compound, space group, case, theory, remark, result, experimental value
orthorhombic DyNiAl4, Cmcm, -, DFT-PBE, -, lattice parameter along the a axis 4.061 angstrom; b-axis length 15.38 angstrom; c lattice constant 6.629 angstrom, "a = 4.042, b = 15.323, c = 6.589 Å (polycrystal, 1.6 K, neutron powder diffraction, on the paper's own axes)"
cubic ScPdSn, F-43m, cell parameters taken from ThPdSn, DFT (r2SCAN), without LO-TO splitting, highest Γ-point phonon frequency 137 1/cm, -
hexagonal ScB2 (scandium diboride), P6/mmm, cell parameters taken from YB2, DFT-PBEsol, -, lowest q = 0 optical phonon frequency ν_opt (minus sign if imaginary) 271.2 1/cm, -
orthorhombic Ba2SbVO6, Amm2, cell parameters taken from Pb2SbVO6, DFT-PBE, -, calculated VBM–CBM gap 2.0 eV, -
rhombohedral ordered Sc0.625Al0.375N, R-3m, -1.5% uniaxial strain parallel to [1-100], DFT-PBEsol, -, calculated VBM–CBM gap 0.4 eV, -
tetragonal NbZrSi2O8, I-4m2, "(110) biaxial strain, ε = +3%", DFT-PBE, -, density of states N(E) averaged over approximately E_F ± 0.4 eV 0.260 states/eV per atom, -
LaCu2InO4, C2/m, -1% biaxial strain in the (001) plane, SevenNet-0 (machine-learned potential), -, V/N 16 A^3/atom, -
trigonal MgZn2S2Se, P3m1, -, PET-OMAD-S+D3(BJ) (machine-learned potential), -, ΔH_f -1.0 eV/atom, -
triclinic ordered Sn0.625Si0.375, P1, -, SevenNet-0 (machine-learned potential), -, V/N 27 A^3/atom, -
cubic CoCaCr4O8, F-43m, -, DFT (r2SCAN), not the ground state; doubtful, electron band mass 2.44 m_e, -
cubic Li3Ge, Fm-3m, -, DFT-PBEsol, -, D_calc 2.601 g/cm³, -
tetragonal BaRh2Ge2, I4/mmm, -, DFT (LDA), -, density of states N(E) averaged over approximately E_F ± 0.2 eV 0.291 states/eV per atom, -
NbMo2ReS8, -, sheet, DFT-PBEsol, -, lattice parameter along the a axis 3.155 angstrom; b-axis length 10.92 angstrom; mean NN distance 2.389 angstrom; geometric thickness (center to center of the outermost atoms) 3.190 angstrom; shortest Mo–X distance (X in the first shell) 2.382 angstrom; d_max from Mo to its first coordination shell 2.403 angstrom, -
Cu2NiAl, Fm-3m, -, MACE-MPA-0 (machine-learned potential), -, V/N 12 A^3/atom, -
Pb2ZrNbO6, P4/mmm, at 4 GPa, DFT (LDA), -, V/N 13 A^3/atom, -
orthorhombic ordered Ta0.75Nb0.25Ru, Pmmm, at 6 gigapascals, DFT-PBEsol, -, density of states N(E) averaged over approximately E_F ± 0.2 eV 0.828 states/eV per atom, -
ScNbPb4, I422, -, PET-OMat-S (machine-learned potential), -, ΔH_f 0.0 eV/atom, -
monoclinic Ir3Al4, C2/m, cell parameters taken from Ni3Al4, DFT-PBE, "doubtful: a control may not isolate what it is meant to, or may not be quite as described", mean NN distance 2.432 angstrom; average distance from the Ir site to its first coordination shell 2.629 angstrom, -
orthorhombic Sr2CdWO6, Imm2, -, DFT (LDA), doubtful, m_h* (harmonic average over directions) 0.655 m_e, -
TiSnS3Se, -, "sheet, under an in-plane biaxial strain of +3%", DFT (LDA), -, vacuum work function 6.2 eV, -
orthorhombic BiSbTe3, Pnma, -, MACE-MPA-0 (machine-learned potential), doubtful: it relaxed to a cell whose proportions differ from the given one's by over 8%; without LO-TO splitting, highest Γ-point phonon frequency 158 1/cm, "BiSbTe3 (alloy, R-3m): highest zone-centre phonon 155.5 cm⁻¹ (Raman)"
rock-salt SnSe, Fm-3m, -, DFT (r2SCAN), -, bulk modulus 54 GPa, SnSe (Pnma): bulk modulus 31 GPa (isothermal)
trigonal HgSiN2, P3m1, "(11-20) biaxial strain, ε = +2.4%", DFT-PBE, -, "average in-plane normal stress (+ tensile, − compressive) 5.848 GPa", -
C14 NbCr2, -, -, DFT-PBE, -, D_calc 7.798 g/cm³; mean NN distance 2.568 angstrom; lattice parameter along the a axis 4.900 angstrom; c lattice constant 8.066 angstrom; mean distance d_avg of the 6 nearest atoms from the Cr site 2.464 angstrom, "density 7.6 g/cm³ (C14), a = 4.92, c = 8.11 Å (MgZn2 type)"
tetragonal CrReO6, P4/mmm, at 5 gigapascals, PET-MAD-S 1.6 (machine-learned potential), -, V/N 12 A^3/atom, -
Laves phase RbBi2, -, cell parameters taken from CsBi2, DFT-PBEsol, -, mean NN distance 3.604 angstrom; mean distance d_avg of the 16 nearest atoms from the Rb site 4.040 angstrom, -
monoclinic ordered PdNiSi0.5Ge1.5, Pm, -, DFT-PBEsol, -, ΔH_f -0.5 eV/atom, -
tetragonal CeNi2Ga2, I4/mmm, -, DFT-PBEsol, doubtful, net magnetization 0.1 μB/atom, -
1T-hafnium disulphide, -, -2% uniaxial strain parallel to [1-100], PBE+D3(BJ), -, calculated VBM–CBM gap 0.8 eV, unstrained HfS2 (P-3m1): band gap 1.96 eV
trigonal Co10NiCu, P3m1, "(0001) biaxial strain, ε = -1.6%", DFT-PBE, doubtful, net magnetization 1.4 μB/atom, -
Zr2Fe3Ga, P63/mmc, +2.4% biaxial strain in the (10-10) plane, DFT (r2SCAN), -, density of states N(E) averaged over approximately E_F ± 0.4 eV 0.681 states/eV per atom; spin polarization near the Fermi level -19.39 %; maximum site-projected spin moment 2.163 Bohr magnetons, -
Li2VNbO6, R-3, -, DFT (LDA), -, V/N 10 A^3/atom, -